Computed values

Crystal	Symmetry	expt.	Method	Remark	Result
Ga<sub>3</sub>AlP<sub>4</sub> (gallium aluminum phosphide)	I-42m, tetragonal	-	Boltzmann equation in the hybrid HSE06	-	coherence (tunnelling) conductivity normalised to total κ<sub>L</sub> at 300 K (HSE06 + BTE) 0.00 %; ratio of maximum to minimum directional lattice thermal conductivity at 300 K from the Boltzmann transport equation with HSE06 1.01; lowest directional lattice thermal conductivity at 300 K from the Boltzmann transport equation with HSE06 57.99 W/m-K; mode-averaged phonon linewidth normalized by frequency at 300 K with the HSE06 hybrid functional 0.6 %; HSE06-BTE ⟨κ<sub>l</sub>⟩ at 300 K 58.25 W/m-K
HgBeS<sub>2</sub> (mercury beryllium sulfide)	I-42d, tetragonal	-	Boltzmann equation in the hybrid HSE06	-	coherence (tunnelling) conductivity normalised to total κ<sub>L</sub> at 300 K (HSE06 + BTE) 6.90 %; maximum-to-minimum directional phonon thermal conductivity ratio at 300 K from HSE06 1.23; HSE06 lattice thermal conductivity along the least conductive direction at 300 K 2.34 W/m-K; mode-averaged phonon linewidth normalized by frequency at 300 K with the HSE06 hybrid functional 2.7 %; HSE06-BTE ⟨κ<sub>l</sub>⟩ at 300 K 2.70 W/m-K
RaCu<sub>2</sub>O<sub>2</sub> (radium copper oxide)	I4<sub>1</sub>/amd, tetragonal	-	Boltzmann equation in the hybrid HSE06	-	coherence (tunnelling) conductivity normalised to total κ<sub>L</sub> at 300 K (HSE06 + BTE) 9.55 %; ratio of maximum to minimum directional lattice thermal conductivity at 300 K from the Boltzmann transport equation with HSE06 1.81; HSE06 lattice thermal conductivity along the least conductive direction at 300 K 1.96 W/m-K; mean relative phonon linewidth at 300 K (BTE, HSE06) 3.72 %; HSE06-BTE ⟨κ<sub>l</sub>⟩ at 300 K 3.02 W/m-K
GaVF<sub>6</sub> (gallium vanadium fluoride)	R-3, rhombohedral	-	Boltzmann equation in the hybrid HSE06	-	coherence (tunnelling) conductivity normalised to total κ<sub>L</sub> at 300 K (HSE06 + BTE) 6.19 %; mean relative phonon linewidth at 300 K (BTE, HSE06) 2.30 %
defect chalcopyrite ZnGa<sub>2</sub>S<sub>4</sub>	-	-	Boltzmann equation in the hybrid HSE06	-	coherence (tunnelling) conductivity normalised to total κ<sub>L</sub> at 300 K (HSE06 + BTE) 0.00 %; ratio of maximum to minimum directional lattice thermal conductivity at 300 K from the Boltzmann transport equation with HSE06 1.37; lowest directional lattice thermal conductivity at 300 K from the Boltzmann transport equation with HSE06 13.77 W/m-K; mean relative phonon linewidth at 300 K (BTE, HSE06) 0.90 %; HSE06-BTE ⟨κ<sub>l</sub>⟩ at 300 K 15.48 W/m-K; isotropically averaged κ<sub>ph</sub> for 20 nm grains at 300 K at the HSE06 level 2.53 W/m-K
tetragonal strontium copper tellurate (Sr2CuTeO6)	I4/m	-	Boltzmann equation in the hybrid HSE06	-	coherence (tunnelling) conductivity normalised to total κ<sub>L</sub> at 300 K (HSE06 + BTE) 18.63 %; mean relative phonon linewidth at 300 K (BTE, HSE06) 5.37 %
MgGeP2	I-42d	-	Boltzmann equation in the hybrid HSE06	-	coherence (tunnelling) conductivity normalised to total κ<sub>L</sub> at 300 K (HSE06 + BTE) 0.88 %; ratio of maximum to minimum directional lattice thermal conductivity at 300 K from the Boltzmann transport equation with HSE06 1.14; lowest directional lattice thermal conductivity at 300 K from the Boltzmann transport equation with HSE06 23.21 W/m-K; mean relative phonon linewidth at 300 K (BTE, HSE06) 0.67 %; HSE06 lattice thermal conductivity κ<sub>lat</sub> at 300 K, averaged over x, y and z 24.3 W/m-K
AgZnGaTe<sub>3</sub> (silver zinc gallium telluride)	Cm, monoclinic	-	Boltzmann equation in the hybrid HSE06	-	coherence (tunnelling) conductivity normalised to total κ<sub>L</sub> at 300 K (HSE06 + BTE) 1.86 %; ratio of maximum to minimum directional lattice thermal conductivity at 300 K from the Boltzmann transport equation with HSE06 1.30; lowest directional lattice thermal conductivity at 300 K from the Boltzmann transport equation with HSE06 2.85 W/m-K; mean relative phonon linewidth at 300 K (BTE, HSE06) 2.00 %; HSE06 lattice thermal conductivity κ<sub>lat</sub> at 300 K, averaged over x, y and z 3.25 W/m-K
Ba3Lu4O9	R3	-	Boltzmann equation in the hybrid HSE06	-	coherence (tunnelling) conductivity normalised to total κ<sub>L</sub> at 300 K (HSE06 + BTE) 34.65 %; ratio of maximum to minimum directional lattice thermal conductivity at 300 K from the Boltzmann transport equation with HSE06 1.16; lowest directional lattice thermal conductivity at 300 K from the Boltzmann transport equation with HSE06 1.41 W/m-K; mean relative phonon linewidth at 300 K (BTE, HSE06) 6.86 %; HSE06 lattice thermal conductivity κ<sub>lat</sub> at 300 K, averaged over x, y and z 1.49 W/m-K
Cu<sub>2</sub>MgSiSe<sub>2</sub>S<sub>2</sub>	C2, monoclinic	-	Boltzmann equation in the hybrid HSE06	-	coherence (tunnelling) conductivity normalised to total κ<sub>L</sub> at 300 K (HSE06 + BTE) 2.69 %; maximum-to-minimum directional phonon thermal conductivity ratio at 300 K from HSE06 1.15; HSE06 lattice thermal conductivity along the least conductive direction at 300 K 3.90 W/m-K; mode-averaged phonon linewidth normalized by frequency at 300 K with the HSE06 hybrid functional 3.0 %; HSE06-BTE ⟨κ<sub>l</sub>⟩ at 300 K 4.18 W/m-K
Er<sub>2</sub>Si<sub>4</sub>CN<sub>6</sub>	P2<sub>1</sub>/c, monoclinic	-	Boltzmann equation in the hybrid HSE06	-	coherence (tunnelling) conductivity normalised to total κ<sub>L</sub> at 300 K (HSE06 + BTE) 21.07 %; mean relative phonon linewidth at 300 K (BTE, HSE06) 1.52 %
orthorhombic CaTiO3	Pnma	thermal conductivity = 4.7 W/(m K) (ceramic, 298 K, 2.2% porosity)	Boltzmann equation in the hybrid HSE06	-	coherence (tunnelling) conductivity normalised to total κ<sub>L</sub> at 300 K (HSE06 + BTE) 46.85 %; ratio of maximum to minimum directional lattice thermal conductivity at 300 K from the Boltzmann transport equation with HSE06 1.10; lowest directional lattice thermal conductivity at 300 K from the Boltzmann transport equation with HSE06 2.88 W/m-K; mean relative phonon linewidth at 300 K (BTE, HSE06) 7.52 %; HSE06-BTE ⟨κ<sub>l</sub>⟩ at 300 K 2.98 W/m-K; isotropically averaged κ<sub>ph</sub> for 20 nm grains at 300 K at the HSE06 level 2.8 W/m-K
Ga<sub>4</sub>SnO<sub>8</sub> (gallium tin oxide)	C2/m, monoclinic	-	Boltzmann equation in the hybrid HSE06	-	coherence (tunnelling) conductivity normalised to total κ<sub>L</sub> at 300 K (HSE06 + BTE) 2.73 %; ratio of maximum to minimum directional lattice thermal conductivity at 300 K from the Boltzmann transport equation with HSE06 2.35; HSE06 lattice thermal conductivity along the least conductive direction at 300 K 8.30 W/m-K; mean relative phonon linewidth at 300 K (BTE, HSE06) 1.42 %; HSE06-BTE ⟨κ<sub>l</sub>⟩ at 300 K 13.14 W/m-K
orthorhombic ZnAs	-	thermal conductivity = 2 W/(m K) (295 K, total conductivity measured at 2-400 K)	Boltzmann equation in the hybrid HSE06	-	coherence (tunnelling) conductivity normalised to total κ<sub>L</sub> at 300 K (HSE06 + BTE) 6.00 %; ratio of maximum to minimum directional lattice thermal conductivity at 300 K from the Boltzmann transport equation with HSE06 1.21; lowest directional lattice thermal conductivity at 300 K from the Boltzmann transport equation with HSE06 2.86 W/m-K; mean relative phonon linewidth at 300 K (BTE, HSE06) 3.60 %; HSE06 lattice thermal conductivity κ<sub>lat</sub> at 300 K, averaged over x, y and z 3.2 W/m-K
Sc6WO12	R-3	-	Boltzmann equation in the hybrid HSE06	-	coherence (tunnelling) conductivity normalised to total κ<sub>L</sub> at 300 K (HSE06 + BTE) 14.49 %; ratio of maximum to minimum directional lattice thermal conductivity at 300 K from the Boltzmann transport equation with HSE06 1.29; lowest directional lattice thermal conductivity at 300 K from the Boltzmann transport equation with HSE06 5.23 W/m-K; mode-averaged phonon linewidth normalized by frequency at 300 K with the HSE06 hybrid functional 2.8 %; HSE06 lattice thermal conductivity κ<sub>lat</sub> at 300 K, averaged over x, y and z 5.73 W/m-K
SrBi<sub>2</sub>O<sub>6</sub> (strontium bismuth oxide)	P-31m, trigonal	-	Boltzmann equation in the hybrid HSE06	-	coherence (tunnelling) conductivity normalised to total κ<sub>L</sub> at 300 K (HSE06 + BTE) 2.63 %; ratio of maximum to minimum directional lattice thermal conductivity at 300 K from the Boltzmann transport equation with HSE06 2.19; lowest directional lattice thermal conductivity at 300 K from the Boltzmann transport equation with HSE06 3.51 W/m-K; mean relative phonon linewidth at 300 K (BTE, HSE06) 1.39 %; HSE06-BTE ⟨κ<sub>l</sub>⟩ at 300 K 6.30 W/m-K; isotropically averaged κ<sub>ph</sub> for 20 nm grains at 300 K at the HSE06 level 2.45 W/m-K
MgGa2SiN4	I-42m	-	Boltzmann equation in the hybrid HSE06	-	coherence (tunnelling) conductivity normalised to total κ<sub>L</sub> at 300 K (HSE06 + BTE) 0.17 %; ratio of maximum to minimum directional lattice thermal conductivity at 300 K from the Boltzmann transport equation with HSE06 1.10; HSE06 lattice thermal conductivity along the least conductive direction at 300 K 81.98 W/m-K; mean relative phonon linewidth at 300 K (BTE, HSE06) 0.37 %; HSE06-BTE ⟨κ<sub>l</sub>⟩ at 300 K 87.42 W/m-K
Be2Si2As3P	C2	-	Boltzmann equation in the hybrid HSE06	-	coherence (tunnelling) conductivity normalised to total κ<sub>L</sub> at 300 K (HSE06 + BTE) 0.04 %; ratio of maximum to minimum directional lattice thermal conductivity at 300 K from the Boltzmann transport equation with HSE06 1.05; lowest directional lattice thermal conductivity at 300 K from the Boltzmann transport equation with HSE06 97.68 W/m-K; mean relative phonon linewidth at 300 K (BTE, HSE06) 0.25 %; HSE06 lattice thermal conductivity κ<sub>lat</sub> at 300 K, averaged over x, y and z 99.8 W/m-K
KScGe<sub>2</sub>O<sub>6</sub>	C2/c, monoclinic	-	Boltzmann equation in the hybrid HSE06	-	coherence (tunnelling) conductivity normalised to total κ<sub>L</sub> at 300 K (HSE06 + BTE) 8.00 %; ratio of maximum to minimum directional lattice thermal conductivity at 300 K from the Boltzmann transport equation with HSE06 1.22; lowest directional lattice thermal conductivity at 300 K from the Boltzmann transport equation with HSE06 4.91 W/m-K; mean relative phonon linewidth at 300 K (BTE, HSE06) 1.60 %; HSE06 lattice thermal conductivity κ<sub>lat</sub> at 300 K, averaged over x, y and z 5.32 W/m-K
LaB<sub>3</sub>O<sub>6</sub>	C2/c, monoclinic	-	Boltzmann equation in the hybrid HSE06	-	coherence (tunnelling) conductivity normalised to total κ<sub>L</sub> at 300 K (HSE06 + BTE) 8.67 %; ratio of maximum to minimum directional lattice thermal conductivity at 300 K from the Boltzmann transport equation with HSE06 3.35; lowest directional lattice thermal conductivity at 300 K from the Boltzmann transport equation with HSE06 2.77 W/m-K; mean relative phonon linewidth at 300 K (BTE, HSE06) 1.76 %; HSE06 lattice thermal conductivity κ<sub>lat</sub> at 300 K, averaged over x, y and z 5 W/m-K
InGa<sub>2</sub>N<sub>3</sub> (indium gallium nitride)	Cmc2<sub>1</sub>, orthorhombic	-	Boltzmann equation in the hybrid HSE06	-	coherence (tunnelling) conductivity normalised to total κ<sub>L</sub> at 300 K (HSE06 + BTE) 0.17 %; ratio of maximum to minimum directional lattice thermal conductivity at 300 K from the Boltzmann transport equation with HSE06 1.11; HSE06 lattice thermal conductivity along the least conductive direction at 300 K 66.96 W/m-K; mean relative phonon linewidth at 300 K (BTE, HSE06) 0.25 %; HSE06-BTE ⟨κ<sub>l</sub>⟩ at 300 K 70.83 W/m-K
NiV2O6	P-1	-	Boltzmann equation in the hybrid HSE06	-	coherence (tunnelling) conductivity normalised to total κ<sub>L</sub> at 300 K (HSE06 + BTE) 12.77 %; mean relative phonon linewidth at 300 K (BTE, HSE06) 2.04 %
BaSiN<sub>2</sub>	Cmce, orthorhombic	-	Boltzmann equation in the hybrid HSE06	-	coherence (tunnelling) conductivity normalised to total κ<sub>L</sub> at 300 K (HSE06 + BTE) 3.71 %; ratio of maximum to minimum directional lattice thermal conductivity at 300 K from the Boltzmann transport equation with HSE06 2.79; lowest directional lattice thermal conductivity at 300 K from the Boltzmann transport equation with HSE06 3.14 W/m-K; mode-averaged phonon linewidth normalized by frequency at 300 K with the HSE06 hybrid functional 1.4 %; HSE06 lattice thermal conductivity κ<sub>lat</sub> at 300 K, averaged over x, y and z 6.76 W/m-K
MgAl<sub>2</sub>O<sub>4</sub> spinel	-	thermal conductivity = 15 W/(m K) (ceramic)	Boltzmann equation in the hybrid HSE06	-	coherence (tunnelling) conductivity normalised to total κ<sub>L</sub> at 300 K (HSE06 + BTE) 3.47 %; ratio of maximum to minimum directional lattice thermal conductivity at 300 K from the Boltzmann transport equation with HSE06 1.00; lowest directional lattice thermal conductivity at 300 K from the Boltzmann transport equation with HSE06 36.10 W/m-K; mean relative phonon linewidth at 300 K (BTE, HSE06) 0.79 %; HSE06 lattice thermal conductivity κ<sub>lat</sub> at 300 K, averaged over x, y and z 36.1 W/m-K
Ga<sub>3</sub>AlN<sub>4</sub> (gallium aluminum nitride)	Pm, monoclinic	-	Boltzmann equation in the hybrid HSE06	-	coherence (tunnelling) conductivity normalised to total κ<sub>L</sub> at 300 K (HSE06 + BTE) 0.05 %; ratio of maximum to minimum directional lattice thermal conductivity at 300 K from the Boltzmann transport equation with HSE06 1.30; lowest directional lattice thermal conductivity at 300 K from the Boltzmann transport equation with HSE06 128.55 W/m-K; mean relative phonon linewidth at 300 K (BTE, HSE06) 0.30 %; HSE06 lattice thermal conductivity κ<sub>lat</sub> at 300 K, averaged over x, y and z 143.6 W/m-K
chalcopyrite CuGaTe<sub>2</sub>	-	thermal conductivity = 6.7 W/(m K) (300 K, less the electrons' part, lattice part)	Boltzmann equation in the hybrid HSE06	-	coherence (tunnelling) conductivity normalised to total κ<sub>L</sub> at 300 K (HSE06 + BTE) 1.30 %; maximum-to-minimum directional phonon thermal conductivity ratio at 300 K from HSE06 1.05; HSE06 lattice thermal conductivity along the least conductive direction at 300 K 9.78 W/m-K; mode-averaged phonon linewidth normalized by frequency at 300 K with the HSE06 hybrid functional 1.1 %; HSE06-BTE ⟨κ<sub>l</sub>⟩ at 300 K 9.93 W/m-K
CuZn<sub>3</sub>InS<sub>5</sub> (copper zinc indium sulfide)	P1, triclinic	-	Boltzmann equation in the hybrid HSE06	-	coherence (tunnelling) conductivity normalised to total κ<sub>L</sub> at 300 K (HSE06 + BTE) 1.94 %; ratio of maximum to minimum directional lattice thermal conductivity at 300 K from the Boltzmann transport equation with HSE06 1.16; lowest directional lattice thermal conductivity at 300 K from the Boltzmann transport equation with HSE06 10.79 W/m-K; mode-averaged phonon linewidth normalized by frequency at 300 K with the HSE06 hybrid functional 2.3 %; HSE06-BTE ⟨κ<sub>l</sub>⟩ at 300 K 11.51 W/m-K
Cs<sub>2</sub>Te<sub>3</sub> (cesium telluride)	Cmc2<sub>1</sub>, orthorhombic	-	Boltzmann equation in the hybrid HSE06	-	coherence (tunnelling) conductivity normalised to total κ<sub>L</sub> at 300 K (HSE06 + BTE) 26.62 %; ratio of maximum to minimum directional lattice thermal conductivity at 300 K from the Boltzmann transport equation with HSE06 1.21; lowest directional lattice thermal conductivity at 300 K from the Boltzmann transport equation with HSE06 0.24 W/m-K; mean relative phonon linewidth at 300 K (BTE, HSE06) 5.86 %; HSE06 lattice thermal conductivity κ<sub>lat</sub> at 300 K, averaged over x, y and z 0.259 W/m-K
GaAlAsP	R3m, rhombohedral	-	Boltzmann equation in the hybrid HSE06	-	coherence (tunnelling) conductivity normalised to total κ<sub>L</sub> at 300 K (HSE06 + BTE) 0.14 %; ratio of maximum to minimum directional lattice thermal conductivity at 300 K from the Boltzmann transport equation with HSE06 1.13; lowest directional lattice thermal conductivity at 300 K from the Boltzmann transport equation with HSE06 46.96 W/m-K; mean relative phonon linewidth at 300 K (BTE, HSE06) 0.46 %; HSE06-BTE ⟨κ<sub>l</sub>⟩ at 300 K 51.18 W/m-K; isotropically averaged κ<sub>ph</sub> for 20 nm grains at 300 K at the HSE06 level 6.84 W/m-K
MgCd<sub>4</sub>O<sub>5</sub> (magnesium cadmium oxide)	P-6m2, hexagonal	-	Boltzmann equation in the hybrid HSE06	metallic, and in good metals electrons carry most of the heat; the lattice part leaves out scattering by electrons, so may be too high	coherence (tunnelling) conductivity normalised to total κ<sub>L</sub> at 300 K (HSE06 + BTE) 12.07 %; ratio of maximum to minimum directional lattice thermal conductivity at 300 K from the Boltzmann transport equation with HSE06 1.62; lowest directional lattice thermal conductivity at 300 K from the Boltzmann transport equation with HSE06 4.30 W/m-K; mean relative phonon linewidth at 300 K (BTE, HSE06) 7.94 %; HSE06 lattice thermal conductivity κ<sub>lat</sub> at 300 K, averaged over x, y and z 5.19 W/m-K
CuAs<sub>2</sub>O<sub>6</sub>	C2/m, monoclinic	-	Boltzmann equation in the hybrid HSE06	-	coherence (tunnelling) conductivity normalised to total κ<sub>L</sub> at 300 K (HSE06 + BTE) 2.00 %; mode-averaged phonon linewidth normalized by frequency at 300 K with the HSE06 hybrid functional 1.1 %
chalcopyrite ZnSnP<sub>2</sub>	-	thermal conductivity = 4.2 W/(m K) (polycrystal, 300 K, flash thermal diffusivity)	Boltzmann equation in the hybrid HSE06	-	coherence (tunnelling) conductivity normalised to total κ<sub>L</sub> at 300 K (HSE06 + BTE) 1.00 %; ratio of maximum to minimum directional lattice thermal conductivity at 300 K from the Boltzmann transport equation with HSE06 1.05; lowest directional lattice thermal conductivity at 300 K from the Boltzmann transport equation with HSE06 37.13 W/m-K; mean relative phonon linewidth at 300 K (BTE, HSE06) 0.40 %; HSE06 lattice thermal conductivity κ<sub>lat</sub> at 300 K, averaged over x, y and z 37.8 W/m-K